crystal & symmetry & case & experiment & theory & result \\
\hline
rhombohedral K2CaY2S5 & No. 160 & - & - & r2SCAN+rVV10 & density 3.01 g/cm³; energy above competing phases 47 meV/atom; cohesive energy 5.03 eV/atom \\
monoclinic CsAuS3 & No. 14 & - & - & DFT-PBEsol & volume 28.8 Å³ per atom \\
orthorhombic CaCl2 & Pnnm & - & volume = 28.09 Å³/atom (diffraction) & DFT-r2SCAN & volume 28.1 Å³ per atom \\
orthorhombic ZrTiO4 & No. 63 & non-spin-polarized & ZrTiO4 (orthorhombic alpha-PbO2 type, disordered, Pbcn): formation enthalpy = -2015 kJ/mol (powder, 298 K, oxide-melt solution calorimetry with tabulated oxide enthalpies) & r2SCAN+U & energy of formation -3.40 eV per atom \\
CsMn3CdAs3 & P2221 & - & - & DFT-r2SCAN & net moment 0.00 μB per atom \\
tetragonal HeCoF3 & No. 127 & - & - & r2SCAN+U & largest atomic moment 3.09 μB; magnetisation 0.00 T; lead of parallel spins over the best other order -214.6 meV per magnetic atom \\
monoclinic MnNb4N5 & No. 8 & - & - & DFT-r2SCAN & density 7.77 g/cm³; energy above competing phases 18 meV/atom; cohesive energy 6.47 eV/atom; states at Fermi level 0.15 per eV per atom \\
trigonal YCuZnP2 & No. 156 & - & - & DFT-HSE06 & calculated least direct gap 1.40 eV \\
trigonal Ba2Lu2Hf2O9 & No. 143 & - & - & DFT-HSE06 & energy of formation -3.46 eV per atom \\
rhombohedral Ca2MgMn6P6 & No. 148 & - & - & r2SCAN+rVV10 & density 3.69 g/cm³; energy above competing phases 19 meV/atom; cohesive energy 4.09 eV/atom \\
CsCuZn2Se3 & P63/mmc & - & - & DFT-HSE06 & calculated band gap 0.31 eV \\
monoclinic UNpTiO6 & No. 7 & - & - & DFT-r2SCAN & energy of formation -3.55 eV per atom \\